First-principles data

PbSi₂ (P3m1)
functional: DFT (PBE)
elastic modulus C33: 104.9 GPa
elastic modulus C44: 28.78 GPa

ZnLaSbO (P4/nmm)
functional: r2SCAN meta-GGA
elastic modulus C33: 84.13 GPa
elastic modulus C44: 2.57 GPa
Poisson's ratio (Voigt–Reuss–Hill average): 0.389
longitudinal wave speed c_L in a polycrystal: 3.629 km s⁻¹
polycrystalline shear wave velocity: 1.550 km s⁻¹
Θ_D (elastic): 187.7 K

Al₃YLa₂O₉ (P4/mmm)
functional: DFT (PBE)
elastic modulus C33: 336.4 GPa
elastic modulus C44: 147.0 GPa
Poisson's ratio (Voigt–Reuss–Hill average): 0.227
longitudinal wave speed c_L in a polycrystal: 7.779 km s⁻¹
polycrystalline shear wave velocity: 4.621 km s⁻¹
Θ_D (elastic): 689.2 K

Ge3Si3N8 (R3)
functional: DFT (PBEsol)
elastic modulus C33: 467.9 GPa
elastic modulus C44: 105.8 GPa
Poisson's ratio (Voigt–Reuss–Hill average): 0.275
empirically predicted hardness H_V: 18.29 GPa
longitudinal wave speed c_L in a polycrystal: 9.105 km s⁻¹
polycrystalline shear wave velocity: 5.070 km s⁻¹

SnBaO₂ (P4mm)
functional: DFT (PBEsol)
elastic modulus C33: 43.11 GPa
elastic modulus C44: 37.68 GPa

MoSeTe (P6₃mc)
functional: PBE+D2
elastic modulus C33: 79.39 GPa
elastic modulus C44: 23.96 GPa
Poisson's ratio (Voigt–Reuss–Hill average): 0.228

LiSr3SbO6 (R-3c)
functional: r2SCAN+D3(BJ)
elastic modulus C33: 191.6 GPa
elastic modulus C44: 46.19 GPa
Poisson's ratio (Voigt–Reuss–Hill average): 0.271
longitudinal wave speed c_L in a polycrystal: 5.760 km s⁻¹
polycrystalline shear wave velocity: 3.227 km s⁻¹
Θ_D (elastic): 444.9 K

wurtzite InP (P63mc)
functional: DFT (PBEsol)
elastic modulus C33: 130.4 GPa
elastic modulus C44: 26.36 GPa

gallium phosphide (P6₃/mmc), at p = 1.5 GPa
functional: r2SCAN+rVV10
elastic modulus C33: 31.87 GPa
elastic modulus C44: 4.48 GPa
Poisson's ratio (Voigt–Reuss–Hill average): 0.306
measured: GaP (F-43m) at ambient pressure: Poisson's ratio = 0.244 (isotropic average of measured elastic constants)

Hf2SnSiO8 (I-4m2)
functional: DFT (PBEsol)
elastic modulus C33: 439.5 GPa
elastic modulus C44: 53.32 GPa
Poisson's ratio (Voigt–Reuss–Hill average): 0.352
longitudinal wave speed c_L in a polycrystal: 6.386 km s⁻¹
polycrystalline shear wave velocity: 3.050 km s⁻¹
Θ_D (elastic): 447.2 K

wurtzite cadmium telluride
functional: PBEsol+D3(BJ)
elastic modulus C33: 72.58 GPa
elastic modulus C44: 10.04 GPa
Poisson's ratio (Voigt–Reuss–Hill average): 0.383
longitudinal wave speed c_L in a polycrystal: 3.206 km s⁻¹
polycrystalline shear wave velocity: 1.394 km s⁻¹
Θ_D (elastic): 145.8 K
measured: CdTe (sphalerite, F-43m): Debye temperature = 158 K (best fit to thermal property data); CdTe (zincblende, F-43m): Poisson's ratio = 0.41, longitudinal speed of sound = 3.4 km/s (300 K), transverse speed of sound = 1.7 km/s (300 K)

AlScN₂ (P4/mmm)
functional: DFT (PBE)
elastic modulus C33: 372.7 GPa
elastic modulus C44: 198.9 GPa
Poisson's ratio (Voigt–Reuss–Hill average): 0.188
longitudinal wave speed c_L in a polycrystal: 10.36 km s⁻¹
polycrystalline shear wave velocity: 6.420 km s⁻¹
Θ_D (elastic): 973.2 K